Simulation summary

[r2SCAN+rVV10] Mg2SeS [P-4m2]: mean atomic volume = 24.2 Å³/atom
[r²SCAN] magnesium tetraphosphide (MgP4) [P21/c]: mean atomic volume = 19.7 Å³/atom [measured: volume 19.46 Å³/atom (diffraction)]
[r²SCAN] Fe5Ir [Cmmm]: mean atomic volume = 12.4 Å³/atom
[r2SCAN+U] InMoF6 [R-3]: mean atomic volume = 14.4 Å³/atom
[r²SCAN] Ca2GaN [Cmcm]: mean atomic volume = 20.3 Å³/atom
[r2SCAN+D4] MoBr2Cl2 [Immm]: mean atomic volume = 26.0 Å³/atom
[r2SCANh] wurtzite LiBr [P63mc]: mean atomic volume = 25.0 Å³/atom [measured: LiBr (Fm-3m): volume 20.81 Å³/atom (diffraction)]
[r²SCAN] spinel cobalt rhodite: mean atomic volume = 11.0 Å³/atom
[r2SCAN+rVV10] half-Heusler TiPtGe [F-43m]: mean atomic volume = 17.4 Å³/atom
[HSE06] famatinite Cu3SbS4 [I-42m]: mean atomic volume = 19.7 Å³/atom [measured: volume 19.49 Å³/atom (diffraction)]
[r²SCAN] NbNi5 [F-43m]: mean atomic volume = 11.6 Å³/atom
[r²SCAN] tripotassium phosphate (K3PO4) [Pnma]: mean atomic volume = 16.8 Å³/atom
[HSE06] monoclinic gallium(III) selenide: mean atomic volume = 25.5 Å³/atom [measured: volume 24.56 Å³/atom (diffraction)]
[r2SCAN+U] Fe11Ti5O24 [P1]: mean atomic volume = 10.4 Å³/atom
[r²SCAN] BiCrTeO6 [P-31c]: mean atomic volume = 12.8 Å³/atom
[r²SCAN] Pt2Ag [P-3m1]: mean atomic volume = 15.8 Å³/atom